HNiO<sub>2</sub> in Cmcm
functional: LDA
density: 5.093 g/cm³
mean distance to the nearest neighbour: 1.539 Å
lattice constant a: 2.780 Å
lattice constant b: 10.85 Å
lattice constant c: 3.965 Å
mean distance from the Ni site to its 6 nearest neighbours: 1.915 Å
observed: HNiO2 (β): density = 4.6 g/cm³

CsCl-type RhIn in Pm-3m
functional: PBE
volume: 17 Å³ per atom
observed: volume = 16.32 Å³/atom (diffraction)

Ca<sub>3</sub>BaO in Pm-3m
functional: PBEsol
remark: without LO-TO splitting
highest zone-center phonon frequency: 215 cm⁻¹

FeCo<sub>2</sub>Ni in P4/mmm
functional: PET-OMat-S (machine-learned potential)
volume: 11 Å³ per atom

B2 TiFe
functional: PBE
lattice constant a: 2.953 Å
density: 6.689 g/cm³
mean distance to the nearest neighbour: 2.557 Å
observed: a = 2.978 Å (B2 (CsCl type), composition approximately 50 at.% Fe), density = 6.5 g/cm³ (298 K, as-cast)

HfSeTe, free-standing 2D crystal
functional: PBE
formation energy: -1.1 eV per atom

Hf<sub>2</sub>ZrSnO<sub>8</sub> in Pm
functional: r2SCAN
mean electron effective mass: 0.57 electron masses

InSe, free-standing 2D crystal
functional: rSCAN
remark: doubtful
hole mass (harmonic mean over directions): 3.397 m_e

ordered Mo<sub>0.5</sub>W<sub>0.5</sub>N in P3m1
functional: PBE
lattice constant a: 2.857 Å
lattice constant c: 22.95 Å
density: 12.60 g/cm³
mean distance to the nearest neighbour: 2.178 Å
shortest distance from N to its first shell of neighbours: 2.170 Å
longest distance from N to its first shell of neighbours: 2.202 Å

SnPBr in P3m1
functional: optB88-vdW
volume: 27 Å³ per atom

CdZn<sub>5</sub>Se<sub>6</sub> in P3m1
functional: PBEsol
formation energy: -0.6 eV per atom

NbPdSi2 in Pmma
functional: PBEsol
density of states within about 0.2 eV of the Fermi level: 0.430 states/eV per atom

MnPS<sub>3</sub>, free-standing 2D crystal
functional: PBE
remark: not the ground state
electron affinity: 5.2 eV

Mo<sub>7</sub>RuN<sub>8</sub> in P-3m1
functional: PBEsol
volume: 10 Å³ per atom

KLaHfZrO<sub>6</sub> in F-43m
functional: WC
mean electron effective mass: 2.27 electron masses

B33 ZrNi in Cmcm, under biaxial strain of -0.8% in the (001) plane
functional: r2SCAN
density of states within about 0.2 eV of the Fermi level: 0.565 states/eV per atom
mean Fermi velocity: 3.468 10⁵ m/s
energy relative to the unstrained cell: 1.255 meV/atom
mean in-plane stress, positive in tension: -1.419 GPa

hcp Na
functional: r2SCAN
volume: 38 Å³ per atom
observed: volume = 37.81 Å³/atom (5 K, diffraction)

rutile MgF2 in P42/mnm, +1.6% uniaxial strain along [110], other dimensions held
functional: vdW-DF-C09
mean electron effective mass: 0.52 electron masses

ε-FeSi
functional: r2SCAN
remark: without LO-TO splitting
highest zone-center phonon frequency: 489 cm⁻¹
observed: highest zone-centre phonon = 454 cm⁻¹ (cubic B20, single crystal, 4 K, far-infrared reflectivity)

CuPt<sub>7</sub> in Fm-3m
functional: PBE
computed band gap: 0.0 eV

Si3C5 in P-43m
functional: PBEsol
lowest optical phonon at the zone centre (negative if imaginary): 374.0 cm⁻¹

ScIn<sub>2</sub>AlO<sub>6</sub> in R3
functional: HSE06
computed band gap: 4.0 eV

CoNi<sub>3</sub>Si<sub>4</sub> in Pm
functional: PBEsol
volume: 12 Å³ per atom

Sn<sub>5</sub>ZrCr<sub>4</sub>O<sub>15</sub> in Cmm2
functional: PBE+U
lattice constant a: 5.497 Å
lattice constant b: 27.18 Å
lattice constant c: 4.447 Å

SnSi<sub>2</sub>O<sub>6</sub> in C2, in the GeSi<sub>2</sub>O<sub>6</sub> lattice
functional: r2SCAN
computed band gap: 4.0 eV

alpha-Si<sub>3</sub>N<sub>4</sub> in P31c, under biaxial strain of -2.25% in the (0001) plane
functional: HSE06@PBE
computed smallest direct gap: 6.621 eV
observed: unstrained Si3N4 (P31c): optical gap = 5.6 eV (powder, diffuse reflectance edge)

In<sub>2</sub>AlP<sub>2</sub>As in P3m1, at 6 GPa
functional: r2SCAN
volume: 23 Å³ per atom

ordered Mg<sub>0.5</sub>Zn<sub>0.5</sub>Se in P3m1
functional: r2SCAN
hole mass (harmonic mean over directions): 0.410 m_e

HfCr3N4 in Cmmm, on the lattice of HfTi3N4
functional: PBEsol
density of states within about 0.2 eV of the Fermi level: 0.431 states/eV per atom
spin polarisation near the Fermi level: 35.85 %
largest spin moment on one atom: 2.682 μB

MnFe<sub>2</sub> in C2/m
functional: SCAN
net magnetic moment: 0.0 μB per atom

Ba<sub>3</sub>HfSn<sub>2</sub>O<sub>9</sub> in P4/mmm, at 3 GPa
functional: PET-OMat-S (machine-learned potential)
volume: 14 Å³ per atom

WNb2 in P-3m1
functional: PET-OMat-S (machine-learned potential)
lowest optical phonon at the zone centre (negative if imaginary): 133.0 cm⁻¹